beta-CdP2 (P43212): calculated and measured properties

Volume
- calculated, r²SCAN+D4: 23.07 Å³/atom
- calculated, PBE0: 23.38 Å³/atom
- calculated, r²SCAN0: 23.15 Å³/atom
- calculated, PBEsol: 22.8 Å³/atom
- calculated, PBE: 23.84 Å³/atom
- calculated, r²SCAN+D3(BJ): 22.96 Å³/atom
- calculated, LDA: 22.13 Å³/atom
- calculated, r²SCANh: 23.27 Å³/atom
- calculated, HSE12+SOC: 23.31 Å³/atom
- calculated, r²SCAN-L: 23.51 Å³/atom
- calculated, r²SCAN: 23.37 Å³/atom
- calculated, HSE06: 23.45 Å³/atom
- calculated, HSE06+D3: 22.43 Å³/atom
- calculated, r²SCAN+rVV10: 23.07 Å³/atom
- expt.: 23.04 Å³/atom (diffraction)

Band gap
- calculated, HSE06: 2.14 eV
- calculated, PBE0: 2.81 eV
- calculated, revTPSS: 1.48 eV
- calculated, PBE: 1.47 eV
- calculated, G0W0@r²SCAN, on the r²SCAN structure: 2.22 eV
- calculated, r²SCAN+D3: 1.65 eV
- calculated, BLYP: 1.33 eV
- calculated, DD-RSH-CAM with spin-orbit coupling: 2.19 eV
- calculated, HSE06, changed by as much as spin-orbit coupling changes the semilocal one, on the r²SCAN structure: 2.13 eV
- calculated, r²SCAN+rVV10: 1.61 eV
- calculated, PBEsol: 1.37 eV
- calculated, LDA: 1.34 eV
- calculated, r²SCANh: 2.15 eV
- calculated, r²SCAN: 1.66 eV
- expt.: 2.02 eV (single crystal, 293 K)
- expt.: 2.06 eV (single crystal, 300 K)

Lattice constant c
- calculated, HSE06: 19.86 Å
- calculated, B3LYP: 20.12 Å
- calculated, r²SCAN0: 19.78 Å
- calculated, PBE: 19.97 Å
- calculated, revPBE: 20.12 Å
- calculated, r²SCAN+rVV10: 19.79 Å
- calculated, PBE0: 19.84 Å
- calculated, LDA: 19.49 Å
- calculated, PBEsol: 19.68 Å
- calculated, HSE06+D3: 19.64 Å
- calculated, r²SCAN: 19.85 Å
- calculated, BLYP: 20.32 Å
- calculated, RPBE: 20.17 Å
- calculated, r²SCANh: 19.82 Å
- expt.: 19.74 Å (tetragonal, ZnP2 type)